Computed values

Task: estimate the DFT (PBEsol) result for trigonal ruthenium cobalt nickel silicide RuCoNiSi6 (P3m1).
Answer: density of states within about 0.2 eV of the Fermi energy 0.351 states/eV per atom

Q: What does DFT (PBEsol) give for orthorhombic SnBaCs2Br5Cl (Amm2)?
A: The crystal density is 3.721 g/cm^3, the mean NN distance is 3.067 Å, the lattice constant a is 5.968 Å, the b-axis length is 12.06 Å, the c lattice constant is 11.87 Å and the average of the 6 shortest interatomic distances from the Ba site is 3.099 Å.

Q: What does PBE+D3(BJ) give for rhombohedral Cd2SbCl (R3m)?
A: The elastic constant C13 is 15.50 GPa, the elastic constant C33 is 25.27 GPa and the elastic constant C44 is 4.81 GPa.

Task: estimate the PET-OMat-S (machine-learned potential) result for Li2Pt7Pd7 (C2).
Answer: shear modulus (VRH average) 58.74 GPa and polycrystalline Young's modulus (Hill) 158.2 GPa

Task: estimate the TPSS result for tetragonal rubidium sodium hydride RbNaH2 (P4/mmm).
Answer: effective mass of electrons 0.51 mₑ

Task: estimate the HSE06@PBE result for ReO3-type tungsten(VI) oxide (ε_biax = -1% in the (001) plane).
Answer: computed minimum direct band gap 3.255 eV
Experimentally, unstrained WO3 (P21/c) has a smallest direct gap of 3.5 eV (direct optical gap, photoelectrochemical).

Q: What does DFT (PBE) give for tetragonal vanadium tungsten carbide V2WC3 (I4/mmm)?
A: The atomic volume is 9.6 A^3/atom.

Task: estimate the DFT (PBEsol) result for rhombohedral intermetallic FeCo2 (R3m).
Answer: computed electronic band gap 0.00 eV

Task: estimate the PBE+D3(BJ) result for trigonal In2SeS (P3m1).
Answer: lattice constant a 3.959 Å, c lattice constant 16.33 Å, crystal density 5.106 g/cm^3, mean NN distance 2.598 Å, shortest S nearest-neighbour distance 2.551 Å and maximum distance from S to its first-shell neighbors 2.552 Å

Q: What does WC give for zinc-blende magnesium telluride?
A: The atomic volume is 33.4 A^3/atom.
Experimentally, MgTe (P63mc) has a volume of 32.42 Å³/atom (diffraction).

Task: estimate the PET-MAD-S 1.6+D3(BJ) (machine-learned potential) result for monoclinic calcium scandium nitride Ca3Sc2N4 (C2/c).
Answer: atomic volume 15.5 A^3/atom

Task: estimate the DFT (r2SCAN) result for orthorhombic cadmium manganese oxide Cd2MnO4 (Fmmm).
Answer: magnetic moment 0.00 μ_B/atom